HSE06 predicts that Sr3Ga3Ge2TaO14 (P321) has a high-frequency dielectric constant ε∞ of 3.21, a lowest zone-centre optical mode frequency of 51 cm-1 and a frequency of the highest optical mode at the Γ point (LO–TO splitting included) of 844 cm-1.

r2SCAN predicts that sodium oxide (Fm-3m) has a heat of formation of -1.36 eV atom⁻¹. In experiments on Na2O (Fm-3m), the formation enthalpy is -415.9 kJ/mol (298 K).

HSE06 predicts that Sr2OsH6 (Fm-3m) has a theoretical minimum direct energy gap of 3.73 eV.

r2SCAN+U predicts that lanthanum(III) molybdate (C2/c) has an incompressibility of 59 GPa.

phonons alone in PBEsol, with the spins held in order, at 300 K gives ZrFe4Al8 (I4/mmm) a phonon-limited electron MFP at 300 K of 11.9 nm and a phonon-limited electrical resistivity at 300 K of 20.18 micro-ohm cm.

r2SCAN predicts that Zr4Cd2O (C2/m) has a cell volume per atom of 19.4 Å^3/atom.

r2SCAN predicts that Sr3IrO6 (P2_1/c) (remark: without LO-TO splitting) has an ω_max(Γ) of 730 cm-1.

r2SCAN predicts that Rb2AgCrCl6 (Fm-3m) has a highest Γ-point phonon frequency without LO–TO splitting of 306 cm-1, a fraction of the total IR intensity in the strongest line of 79 %, an IR intensity of the strongest mode of 1290 km/mol per formula unit, a volume-normalised total infrared band strength of 6.33 km/mol per Å³ and a frequency ω of the phonon with the highest infrared intensity of 306 cm-1.

r2SCAN predicts that ordered Cd0.25Zn0.75Se (P-43m) has a max. principal κL (300 K, BTE, r2SCAN) of 8.30 W m⁻¹ K⁻¹.

Boltzmann equation in r2SCAN+rVV10, with Bi's mass set to 121.8 predicts that Al2BiAs (I-42d) (temperature: 300, mass of: Bi, mass: 121.8) has a share of κ_lat due to interband phonon tunnelling at 300 K (r2SCAN, Boltzmann equation, mass substitution on one element) of 0.48 %, a four-phonon scattering fraction for heat-carrying modes at 300 K from the Boltzmann transport equation with r2SCAN and an altered atomic mass for one element of 14.8 %, a phonon mean free path at 50% cumulative lattice thermal conductivity at 300 K (BTE, r2SCAN, one element's mass changed) of 348.7 nm, a κph,a (300 K, r2SCAN BTE, modified mass for one atomic species) of 29.04 W m⁻¹ K⁻¹, a κL along b at 300 K (r2SCAN, phonon BTE, modified mass for one element) of 29.04 W m⁻¹ K⁻¹ and a phonon thermal conductivity in the c direction at 300 K from the BTE with r2SCAN force constants and one element assigned a different mass of 25.38 W m⁻¹ K⁻¹.

r2SCAN predicts that Ca2Au3In4Si2 (Cmmm) has a net spin moment of 0.00 Bohr magnetons per atom.

HSE06 predicts that CuPt-ordered GaAs0.5P0.5 has a net spin moment of 0.00 Bohr magnetons per atom.

r2SCAN predicts that Ba2PdSn3 (Fmmm) has an incompressibility of 43 GPa.

HSE06 gives NaBa3Ti5Ta3O21 (Cmc2_1) a theoretical energy gap of 3.86 eV.

r2SCAN+rVV10 gives a (221)-oriented surface of Ac3InS6 (Cmc2_1) an E_surf of 0.67 J/m^2.

r2SCAN+rVV10 gives a (0001)-oriented surface of AlGeTe3 (P-31m) an E_surf of 0.13 J/m^2.

r2SCAN+rVV10 predicts that ordered Ga0.25Al0.75As (P-43m) has a maximum acousto-optical figure of merit n⁶p²/(ρv³) for longitudinal sound waves of 16.72 10⁻¹⁵ s³/kg, a Brillouin figure (n⁷p²/ρv)_max of 189 10⁻⁹ m² s/kg, a dn_avg/dP of -11.98 10⁻³ per GPa and a highest photoelastic stress coefficient of 16.22 per TPa.

r2SCAN+D4 gives ScSbSe3 (P2_1/m) a κ_lat along the a axis at 300 K from the phonon Boltzmann equation in r2SCAN of 4.32 W m⁻¹ K⁻¹, a component of the lattice thermal conductivity tensor along b at 300 K (DFT-r2SCAN, BTE) of 6.32 W m⁻¹ K⁻¹, a κL along c at 300 K (r2SCAN-BTE) of 0.90 W m⁻¹ K⁻¹, a τ_4ph⁻¹/τ_tot⁻¹ for heat-carrying modes (r2SCAN-BTE, T = 300 K) of 4.5 %, a phonon mean-free-path at a normalised accumulated thermal conductivity of 0.5 at 300 K (Peierls–Boltzmann equation, r²SCAN) of 59.0 nm and a κL (avg., isotopically pure, 300 K, r2SCAN-BTE) of 3.89 W m⁻¹ K⁻¹.

the Bethe-Salpeter equation for an X-ray absorption spectrum (on r2SCAN's bands) gives La3AgSnS7 (P6_3) (remark: at one of S's 3 sites) a BSE absorption cross-section at the first S K-edge peak of 0.20 Mb.

HSE06 predicts that Ca3BiI3 (Pm-3m) has a heat of formation of -1.52 eV atom⁻¹.

DD-r2SCANH with spin-orbit coupling gives ilmenite zinc metastannate a theoretical energy gap of 4.36 eV. Measurements on ZnSnO3 (R-3) find a band gap of 3.7 eV (powder, optical absorption).

r2SCAN predicts that Hf3InO (Cmcm) has a calculated density of 12.49 g/cm^3, a formation energy ΔEcp relative to the most competing phases of 105 meV per atom, a cohesive energy Ec of 6.04 eV atom⁻¹ and a density of states at the Fermi level of 0.43 per eV per atom.

r2SCAN+rVV10 gives AgHg2AlTe4 (I-4) a cell volume per atom of 32.4 Å^3/atom.

r2SCAN predicts that ordered BaHf0.75Ti0.25O3 (P4/mmm) has a calculated density of 7.78 g/cm^3, a formation energy ΔEcp relative to the most competing phases of 10 meV per atom and a cohesive energy Ec of 6.88 eV atom⁻¹.

r2SCAN, from the optical spectrum gives Fe7Co (Im-3m) (wavelength: 633, thickness: 10) a ħω_p (Drude) of 6.21 eV.

r2SCAN+rVV10 gives Ga2Sb2C4N2H16S7 (C2/c) a calculated density of 2.63 g/cm^3, a formation energy ΔEcp relative to the most competing phases of 32 meV per atom and a cohesive energy Ec of 3.72 eV atom⁻¹.

r2SCAN with independent particles and HSE06's gap, at long wavelengths gives KScGe2O6 (C2/c) a static birefringence Δn (IPA) of 0.049 and a n(0) (IPA) of 1.76.

r2SCAN gives a (10-14)-oriented surface of SrHf(BO3)2 (R-3) an E_surf of 0.89 J/m^2.

HSE06+D3 gives Cd2OTe (I-42d) a theoretical minimum direct energy gap of 0.74 eV, a theoretical Eg^SOC of 0.52 eV, a calculated density of 6.68 g/cm^3 and a formation energy ΔEcp relative to the most competing phases of 113 meV per atom.

r2SCAN gives Mn7F16 (R-3) a heat of formation of -2.85 eV atom⁻¹.

Boltzmann equation in the hybrid HSE06 predicts that ordered Hg0.5Cd0.5O (C2/m) (temperature: 300) (remark: relaxed again into space group R-3m, with a volume 11% larger than its try's) has an average lattice thermal conductivity at 300 K from the Boltzmann transport equation (HSE06) of 8.96 W m⁻¹ K⁻¹, a lowest directional lattice thermal conductivity at 300 K from the Boltzmann transport equation with HSE06 of 7.22 W m⁻¹ K⁻¹, a highest-to-lowest directional ratio of lattice thermal conductivity κl at 300 K obtained by solving the BTE with HSE06 of 1.73, a mean relative phonon linewidth at 300 K (BTE, HSE06) of 3.37 % and a coherence (tunnelling) conductivity normalised to total κL at 300 K (HSE06 + BTE) of 1.73 %.

r2SCANh predicts that RaZr6O13 (P-1) has a theoretical energy gap of 5.35 eV.